PET-OMat-S (machine-learned potential) gives SrBaSb in I4/mmm a cell volume per atom of 40.6 A^3/atom. DFT (PBEsol) predicts that tetragonal molybdenum dioxide has a cell volume per atom of 11.2 A^3/atom. As measured, MoO2 (P42/mnm) has a volume of 11.02 Å³/atom (diffraction). DFT (r2SCAN) predicts that BiRhBaO₆ in P3̄1c has a cell volume per atom of 16.2 A^3/atom. PET-OMat-S (machine-learned potential) gives IrCo8 in I4/mmm a cell volume per atom of 11.3 A^3/atom. DFT (PBEsol) predicts that Ti5Ta in P-62m (+2.4% uniaxial strain along [0001]) has a cell volume per atom of 17.0 A^3/atom. DFT (PBEsol) predicts that Cd4Bi2O in I4/mmm has a cell volume per atom of 23.0 A^3/atom. DFT (PBEsol) predicts that SnGaYSi in P4/mmm has a cell volume per atom of 20.5 A^3/atom. rev-vdW-DF2 predicts that MoSnPtS₆ in P3m1 has a cell volume per atom of 19.8 A^3/atom. HISS gives Al₂CrNb₃B₂ in P3m1 a cell volume per atom of 14.0 A^3/atom. EAM (force field) gives Ni₄PdTi in F4̄3m (ε_[001] = -1.2%, uniaxial) a cell volume per atom of 12.7 A^3/atom. PET-OMat-S (machine-learned potential) gives ScTaPd6 in Amm2 a cell volume per atom of 15.8 A^3/atom. DFT-LDA predicts that C2N2Se in Cmce has a cell volume per atom of 18.3 A^3/atom. Measurements on C2N2Se (Pbca) find a volume of 18.94 Å³/atom (200 K, diffraction).